Simulation summary

When M-type LuTaO4 (C2/c) is calculated with PBEsol, the mean linear thermal expansion at 300 K in the full quasi-harmonic approximation by PBEsol is 7.6 10⁻⁶/K and the share of the positive part of the expansion at 300 K that modes with a negative Grüneisen parameter cancel, by PBEsol is 0.0 %. When K4(CO3)(O2) (P21) is calculated with r2SCAN, the density is 2.43 g/cm³, the energy above competing phases is 23 meV/atom and the cohesive energy is 4.12 eV/atom. We ran r2SCAN+rVV10 on K2NiCl6 (Fm-3m) and found that its density is 2.75 g/cm³, its energy above competing phases is -13 meV/atom and its cohesive energy is 3.10 eV/atom. We ran r2SCAN+rVV10 on Pm4N2Se3 (C2/m) (remark: 4f moments left out) and found that its net moment is 0.00 μB per atom. We ran r2SCAN on Ca2Ir6Pt3B6 (C222) and found that its density is 13.10 g/cm³, its cohesive energy is 6.48 eV/atom and its states at Fermi level is 0.18 per eV per atom. We ran r2SCAN on Ca2ThMn4Si4 (I4mm) and found that its net moment is 0.00 μB per atom. We ran r2SCAN on KCoS2 (Cmcm) and found that its largest atomic moment is 2.15 μB, its magnetisation is 0.00 T and its lead of parallel spins over the best other order is -322.8 meV per magnetic atom. When K2Ba2Pt3 (I213) is calculated with r2SCAN, the density is 7.26 g/cm³, the energy above competing phases is 218 meV/atom and the cohesive energy is 3.69 eV/atom. When NiCoO2 (P4/mmm) is calculated with r2SCAN+U+rVV10, the theoretical band gap is 2.72 eV. When HfTa2Co2Si3 (Cmcm) is calculated with PBE, the energy of formation is -0.71 eV per atom. We ran r2SCAN+rVV10 on HfZr2Te3S2 (R-3m) (no spin) and found that its energy of formation is -1.35 eV per atom. We ran r2SCAN+D3 on BiSeI (Pnma) and found that its volume is 33.2 Å³ per atom. Experimentally, it has a volume of 32.34 Å³/atom (293 K, diffraction). We ran r2SCAN on NaYMgF6 (P3) and found that its volume is 11.2 Å³ per atom. When TlCuZrS3 (Cmcm) is calculated with HSE06, the theoretical least direct gap is 1.60 eV, the density is 5.75 g/cm³ and the energy above competing phases is -23 meV/atom. We ran PBE on Nb4VRh3 (P-4m2) and found that its largest atomic moment is 0.76 μB, its magnetisation is 0.10 T, its size of the spin polarisation at Fermi level is 23 % and its lead of parallel spins over the best other order is 0.0 meV per magnetic atom. When Ge3Te2S (P3m1) is calculated with PBE, the energy of formation is -0.11 eV per atom. When YGe2 (Cmcm) is calculated with r2SCAN, the shear modulus is 49 GPa and the Young's modulus is 121 GPa. When BaSbBr (Pnma) is calculated with HSE06, the theoretical band gap is 1.21 eV. When SnMo4O6 (P4/mbm) is calculated with r2SCAN, the net moment is 0.00 μB per atom. We ran HSE06 on RbAuSe2 (Pmmm) and found that its theoretical least direct gap is 1.56 eV, its density is 5.58 g/cm³ and its energy above competing phases is 29 meV/atom. When Dy2VO5 (P21/c) is calculated with r2SCAN+U, the volume is 13.4 Å³ per atom. We ran r2SCAN+rVV10 on K2MgI4 (P21) and found that its theoretical band gap is 4.14 eV. We ran r2SCAN on L12 La3In (Pm-3m) and found that its largest atomic moment is 0.21 μB, its magnetisation is 0.08 T, its size of the spin polarisation at Fermi level is 16 % and its lead of parallel spins over the best other order is 2 meV per magnetic atom. When La2GeAs (I41/amd) is calculated with r2SCAN, the volume is 30.2 Å³ per atom.